First-principles data

Mg16Nb31SbO96 (P1) | r²SCAN | volume: 11.3 Å³ per atom
ordered Cd₀.₇₅Zn₀.₂₅O (Pmn2₁, no. 31) | HSE06 | calculated band gap: 1.31 eV; vs lab value: Cd0.75Zn0.25O (alloy, Fm-3m): optical gap = 2.8 eV
chromium diphosphide (C2/m, no. 12), Cᵢ center | r²SCAN | binding energy of one added C atom: -3.75 eV | volume that one added C atom takes up: 13.0 Å³ | change of the cell's net moment with one C atom added: 0.33 μB
N2 Pt1 Ti3(101̄0) surface (P6₃/mmc, no. 194) | r²SCAN (remark: on (10−10), O next to Ti, H to Pt and Ti) | barrier to splitting adsorbed H2O in r2SCAN: 0.18 eV | energy of H2O's fragments side by side in r2SCAN: -2.21 eV | transition-state energy for splitting H2O in r2SCAN: -0.697 eV
Ga2 Nb3 (P4/mbm, no. 127) | r²SCAN | volume: 16.7 Å³ per atom; vs lab value: volume = 16.77 Å³/atom (diffraction)
Ir1 Sb2 Sc6 (P6̄2m, no. 189) | r²SCAN+rVV10 | density: 5.87 g/cm³ | energy above competing phases: 6 meV/atom | cohesive energy: 5.16 eV/atom | states at Fermi level: 0.57 per eV per atom
Hf2 Li1 N3 (Immm, no. 71) | HSE06 | calculated band gap: 1.61 eV
Co2 Ru1 Sn1 (Fm3̄m, no. 225) | r²SCAN | formation energy: 0.13 eV per atom
Cs3 Hg7 Pt2 (I4/mmm, no. 139) | r²SCAN+rVV10 | formation energy: -0.28 eV per atom
Al35 Mo1 N36 (P3m1, no. 156) | r²SCAN | volume: 10.5 Å³ per atom
PtAg2S (Cmcm), (530) surface | RPBE | work function: 4.26 eV
Co4Ni3 (P63/m) | r²SCAN | volume: 10.6 Å³ per atom
In31 Pt1 S32 (P1, no. 1) | r²SCAN (remark: the magnetic order is undecided) | largest atomic moment: 0.41 μB | magnetisation: 0.01 T | lead of parallel spins over the best other order: 0.0 meV per magnetic atom
Bi1 Te3 Y1 (P2₁/m, no. 11) | r²SCAN+D4 | magnetic moment: 0.00 μB per atom
SrC2O2N2 (R3c) | HSE06 | calculated least direct gap: 5.40 eV
Ca5 O6 Zn1 (C2/m, no. 12) | G₀W₀@r²SCAN | calculated band gap by G0W0: 5.81 eV
Hf2 Sb3 Sc3 (P6₃/mcm, no. 193) | r²SCAN | elongation of the equilibrium shape: 1 | flatness of the equilibrium shape: 1.01 | share of the equilibrium shape on its main form of face: 37.9 % | mean surface energy of the equilibrium shape: 1.27 J/m² | formation energy of a 5 nm particle: -0.596 eV per atom | sphericity of the equilibrium shape: 0.96
Hf1 N3 Sc2(112̄2) surface (P3̄m1, no. 164) | the study of adsorption in HSE06+D4 (starting from r²SCAN's structures) | adsorption energy of H by HSE06+D4: -1.58 eV | adsorption energy of S by HSE06+D4: -4.20 eV | adsorption energy of H less that of S by HSE06+D4: 2.62 eV
Cu2 S2 Se1 Si1(100) surface (Imm2, no. 44) | r²SCAN | adsorption energy of whole CH4 in r2SCAN: -0.07 eV
N2 Si1 Ti4(101̄2) surface (P6₃/mmc, no. 194) | r²SCAN | work function: 3.64 eV
Pd9 Te4 (P2₁/c, no. 14) | r²SCAN (remark: with most of the surface rearranged) | elongation of the equilibrium shape: 1.02 | flatness of the equilibrium shape: 1.09 | share of the equilibrium shape on its main form of face: 23 % | mean surface energy of the equilibrium shape: 0.765 J/m² | formation energy of a 5 nm particle: -0.206 eV per atom | sphericity of the equilibrium shape: 0.95
In2 O6 W1 (P2₁2₁2₁, no. 19), Agᵢ center | the study of a defect (r²SCAN, against HSE06's band edges) | defect's formation energy in mid-gap, under the growth that favours it: 2.24 eV | mid-gap cost of interstitial Ag from its element: 2.24 eV
In1 Ni6 Te2 (I4̄m2, no. 119) | r²SCAN+rVV10 | formation energy: -0.05 eV per atom
TaNb2Ru3 (Pmma), (001) surface | r²SCAN | surface energy: 2.45 J/m²